Calculated properties

DyCr2BAs [Cmcm]; PBE; lattice constant a 3.840 Å; lattice constant b 10.59 Å; lattice constant c 7.327 Å
γ-TiCu [P4/nmm], -3% uniaxial strain along [001]; PBE; lattice constant a 3.163 Å; lattice constant c 5.744 Å; density 6.439 g/cm³; mean distance to the nearest neighbour 2.610 Å; shortest distance from Ti to its first shell of neighbours 2.635 Å; longest distance from Ti to its first shell of neighbours 3.163 Å; vs observed: unstrained TiCu (amorphous): density 6.25 g/cm³; unstrained TiCu (γ, B11, P4/nmm): a = 3.11, c = 5.89 Å
Mn2Sb2O5 [P-3m1]; rev-vdW-DF2; lattice constant a 3.349 Å; lattice constant c 12.65 Å; density 5.857 g/cm³; mean distance to the nearest neighbour 2.213 Å
thallium monoiodide (TlI) [Fm-3m]; PBE; lattice constant a 7.109 Å; density 6.124 g/cm³; mean distance to the nearest neighbour 3.555 Å; vs observed: TlI (phase not stated): density 7.1 g/cm³ (one of two forms listed, form not named)
PbGeCSi [P3m1], -3.6% biaxial strain in the (0001) plane; PBEsol; lattice constant a 3.681 Å; lattice constant c 12.73 Å; density 7.115 g/cm³; mean distance to the nearest neighbour 2.188 Å; shortest distance from C to its first shell of neighbours 1.868 Å; longest distance from C to its first shell of neighbours 2.271 Å
Co5Pd2 [C2/m], +3% biaxial strain in the (100) plane; PBEsol; lattice constant a 8.241 Å; lattice constant b 2.657 Å; lattice constant c 7.798 Å; density 9.905 g/cm³; mean distance to the nearest neighbour 2.471 Å; shortest distance from Co to its first shell of neighbours 2.419 Å
BaFe2S3 [Cmcm], +1.5% uniaxial strain along [100]; PBE (remark: doubtful); lattice constant a 8.886 Å; lattice constant b 10.65 Å; lattice constant c 5.170 Å; density 4.687 g/cm³; mean distance to the nearest neighbour 2.356 Å; shortest distance from Fe to its first shell of neighbours 2.171 Å; vs observed: BaFe2S3 (Cmcm): a = 8.776, b = 11.225, c = 5.283 Å (295 K, powder X-ray diffraction, on the paper's own axes)
rock-salt lithium iodide; PBE; lattice constant a 6.017 Å; density 4.081 g/cm³; mean distance to the nearest neighbour 3.009 Å; vs observed: a = 6.023 Å (NaCl structure, 298 K), density 4.08 g/cm³ (cubic)
Ni8GeSi7 [Pm], +4.5% uniaxial strain along [100]; PBE; lattice constant a 5.472 Å; lattice constant b 3.186 Å; lattice constant c 11.47 Å; density 6.133 g/cm³; mean distance to the nearest neighbour 2.316 Å; shortest distance from Si to its first shell of neighbours 2.298 Å
AgInOSe [Pmm2], at 2 GPa; PBE+D3(BJ); lattice constant a 3.046 Å; lattice constant b 4.093 Å; lattice constant c 6.447 Å; density 6.563 g/cm³; mean distance to the nearest neighbour 2.133 Å; mean distance from the In site to its 2 nearest neighbours 2.175 Å
InBN2 [P3m1]; PBEsol; lattice constant a 3.035 Å; lattice constant c 5.181 Å; density 6.174 g/cm³; mean distance to the nearest neighbour 1.701 Å
NbCr2AlP4 [Pm], at 6 GPa; PBE; lattice constant a 5.821 Å; lattice constant b 3.334 Å; lattice constant c 6.216 Å; density 5.056 g/cm³; mean distance to the nearest neighbour 2.382 Å; mean distance from the Al site to its 6 nearest neighbours 2.421 Å
BaPbHf2O6 [P4/mmm], -1.6% biaxial strain in the (001) plane; PBEsol; lattice constant a 4.066 Å; lattice constant c 8.330 Å; density 9.617 g/cm³; mean distance to the nearest neighbour 2.211 Å; shortest distance from O to its first shell of neighbours 2.033 Å; longest distance from O to its first shell of neighbours 2.105 Å
Cd2ZnS2Se [I-4m2]; PBEsol; lattice constant a 4.051 Å; lattice constant c 17.44 Å; density 5.028 g/cm³; mean distance to the nearest neighbour 2.456 Å; shortest distance from Zn to its first shell of neighbours 2.361 Å; longest distance from Zn to its first shell of neighbours 2.361 Å
RuCoPtSi6 [Imm2], +0.75% biaxial strain in the (100) plane; PBE; lattice constant a 3.832 Å; lattice constant b 6.228 Å; lattice constant c 11.04 Å; density 6.600 g/cm³; mean distance to the nearest neighbour 2.352 Å; shortest distance from Co to its first shell of neighbours 2.306 Å
Cd2SSe [P3m1], at 10 GPa; PBE; lattice constant a 4.147 Å; lattice constant c 18.88 Å; density 5.950 g/cm³; mean distance to the nearest neighbour 2.493 Å; mean distance from the Cd site to its first shell of neighbours 2.534 Å